DFT results

At the PBE level, a substitutional Ag dopant (Ag_Pt) in fcc Pt (1 in every 27 substituted) shows a ΔE_sub of 0.12 eV.

As measured, Cu2FeSnS4 (I-42m) has a band gap of 1.3 eV. According to r2SCAN, copper iron tin sulfide (Cu2FeSnS4) [Fmm2] has a theoretical largest gap near EF of 0.233 eV and a theoretical E_LUMO − E_HOMO of 0.233 eV.

According to PBEsol+D3, the (100) surface of monoclinic GaInO3 (d_slab = 19.1 Å) has an electron affinity χ of 5.17 eV.

According to PBEsol, cadmium tin phosphide (CdSnP2) [R3m] has a density of electronic states g(E) within roughly 0.4 eV on either side of the Fermi level of 0.163 states/eV per atom.

At the optB88-vdW level, intermetallic CuCoAl2 [P4/mmm] shows a density of electronic states g(E) within roughly 0.4 eV on either side of the Fermi level of 0.426 states/eV per atom.

At the PBEsol level, the (001) surface of orthorhombic NiSi [Pnma] (d_slab = 8.4 Å) (remark: doubtful: it includes the strain energy of another functional's geometry) shows a γ_surf of 2.15 J/m2.

At the PBEsol level, the (100) surface of rutile VO2 [P42/mnm] (d_slab = 6.8 Å) shows a net spin moment of 0.33 μ_B/atom.

At the PBEsol level, neutral antisite Te on the Cd sublattice (Te_Cd) (next to 1 S, 1 Se and 2 Te) in Cd4S2SeTe [Pm] (supercell size: 32 atoms, reference: pure elements) (remark: doubtful) shows a ΔEf of 2.60 eV.

According to PBEsol, ordered Ge1.5Si1.5N4 [Pm] has a mean atomic volume of 11.4 Å³/atom.

According to PBEsol, a neutral missing Zn atom (v_Zn) in zinc-blende ZnO (32-atom supercell) has an average outward breathing displacement of the defect's nearest neighbours of 0.182 Å and a displacement d_max of the most displaced host atom of 0.182 Å.

At the rev-vdW-DF2 level, CoCr3S4Br4 [Amm2] shows an E_f of -0.81 eV atom⁻¹.

According to MACE-MPA-0 (machine-learned potential), a neutral O vacancy (site 1 of 3) in SiO2 [Imma] (36-atom cell, O-rich) has a ΔEf of 5.78 eV.

At the PBEsol level, the (001) surface of WMo2Si6 [C222] (13.2 Å film) shows an electron work function of 4.28 eV.

According to r2SCAN, gold aluminum telluride (AuAlTe2) [P3m1] has a density of electronic states g(E) within roughly 0.2 eV on either side of the Fermi level of 0.218 states/eV per atom and an average vF of 3.111 10⁵ m/s.

As measured, bulk BiKS2 (R-3m) has a band gap of 1.55 eV (powder, diffuse reflectance). At the HSE06@PBE level, the (11-20) surface of beta-BiKS2 (d_slab = 12.3 Å) shows a theoretical energy gap of 2.51 eV.

At the SevenNet-0 (machine-learned potential) level, neutral interstitial B (B_i) in intermetallic Ti2TaNbRu4 [P4/mmm] (supercell size: 32 atoms, reference: pure elements) shows a ΔEf of 0.91 eV.